Computed values

At the HSE06 hybrid DFT level, Na2CdSiS4 (space group I-42m) shows an average volume per atom of 24.3 Å³ per atom.

According to r2SCAN+rVV10, TiSi6(BH4)4F24 (space group I222) has an average volume per atom of 12.6 Å³ per atom.

At the r2SCAN meta-GGA level, GeSi2P4 (space group I4/m) shows an average volume per atom of 27.9 Å³ per atom.

According to r2SCAN+rVV10, Ba2TaAs3 (space group Pnma) (no spin) has an average volume per atom of 31.4 Å³ per atom.

According to r2SCAN meta-GGA, Al2Si2B2O5N2(PO4)(OH) (space group P1) has an average volume per atom of 11.4 Å³ per atom.

At the r2SCAN meta-GGA level, NiCu4Be4Tl (space group P4/nmm) shows an average volume per atom of 11.8 Å³ per atom.

At the r2SCAN meta-GGA level, RuTa2O6 (space group P4_2/mnm) shows an average volume per atom of 11.5 Å³ per atom.

At the r2SCAN meta-GGA level, BaSrZr2Nb2Ge2O2 (space group P4/nmm) shows an average volume per atom of 19.1 Å³ per atom.

According to r2SCAN meta-GGA, GaZrF7 (space group P2_1/c) has an average volume per atom of 12.2 Å³ per atom.

According to r2SCAN meta-GGA, SrSnTe2 (space group P-3m1) has an average volume per atom of 35.2 Å³ per atom.

According to r2SCAN meta-GGA, AgMg4V3O12 (space group I-42d) has an average volume per atom of 11.4 Å³ per atom.

At the r2SCAN meta-GGA level, BaYGaTaN3 (space group Cmcm) shows an average volume per atom of 17.5 Å³ per atom.

At the r2SCAN meta-GGA level, chalcopyrite-type LiPN2 shows an average volume per atom of 9.3 Å³ per atom. As measured, it has a volume of 9.31 Å³/atom (diffraction).

At the r2SCAN meta-GGA level, Li2PbTe2 (space group P-3m1) shows an average volume per atom of 28.2 Å³ per atom.

At the r2SCAN+U level, NaLi3MoO5 (space group P-1) shows an average volume per atom of 10.0 Å³ per atom.

At the r2SCAN meta-GGA level, Sr2PtAuC8 (space group P-6m2) shows an average volume per atom of 15.3 Å³ per atom.